{"compound": "Fe2AlB2", "space_group": "P4/mbm", "method": "PBE", "average volume per atom [Å3/atom]": 9, "measured": "Fe2AlB2 (Cmmm): volume = 9.28 Å³/atom (diffraction)"}
{"compound": "orthorhombic As1 Hf1 Ti1", "space_group": "Pnma", "method": "r2SCAN", "average volume per atom [Å3/atom]": 17}